DFT results

Within DFT (r2SCAN), hexagonal BeTa2V3 in P63/mmc is found to have a heat of formation of -0.1 eV/atom. Within DFT (r2SCAN), orthorhombic KNaO in Fddd is found to have a heat of formation of -1.2 eV/atom. Within hybrid DFT (HSE06), monoclinic Cs2S3Si in C2/m is found to have a calculated bandgap of 4.1 eV. VBeGe in P63/mmc was studied in DFT (r2SCAN), where its magnetic moment equals 0.0 μ_B/atom. rutile GeO2 in P42/mnm was studied in hybrid DFT (HSE06), where its calculated minimum direct band gap equals 3.81 eV. Experimentally, it has a band gap of 4.68 eV (rutile, 10 K, optical absorption). tetragonal As3Ca4La in I4/mcm was studied in DFT (PBE), where its ρ equals 3.89 g/cc, its energy relative to competing phases equals 105 meV/atom, its cohesive energy equals 3.63 eV/atom and its DOS at the Fermi level equals 0.43 per eV per atom. orthorhombic AgAuSe in Pnma was studied in hybrid DFT (HSE06), where its calculated minimum direct band gap equals 1.29 eV. Sr2CoO4 in I4/mmm was studied in r²SCAN+rVV10, where its ρ equals 5.61 g/cc, its energy relative to competing phases equals 5 meV/atom, its cohesive energy equals 5.26 eV/atom and its DOS at the Fermi level equals 0.29 per eV per atom. rhombohedral I6ThTi in R3 was studied in r²SCAN+rVV10, where its ρ equals 5.35 g/cc, its energy relative to competing phases equals 10 meV/atom and its cohesive energy equals 3.71 eV/atom. cubic IrPZr in F-43m was studied in DFT (r2SCAN), where its calculated minimum direct band gap equals 1.19 eV. Within DFT (r2SCAN), tetragonal AlO6PaSr2 in I4/m is found to have a magnetic moment of 0.0 μ_B/atom. hexagonal OsSiTi in P-62m was studied in DFT (PBE), where its ρ equals 10.42 g/cc, its cohesive energy equals 6.80 eV/atom and its DOS at the Fermi level equals 0.66 per eV per atom. Within DFT (r2SCAN), tetragonal GeMgRu in P4/nmm is found to have a ρ of 6.36 g/cc, an energy relative to competing phases of -104 meV/atom, a cohesive energy of 4.33 eV/atom and a DOS at the Fermi level of 0.31 per eV per atom. Within HSEsol, monoclinic BaCuS3Sc in P21/m is found to have a heat of formation of -1.9 eV/atom. Within r²SCAN+rVV10, hexagonal Be3CuNa2P3 in P-6m2 is found to have a mean atomic volume of 16 Å^3/atom. Within DFT (PBE), orthorhombic AlCs2KSb2 in Ibam is found to have a magnetic moment of 0.0 μ_B/atom.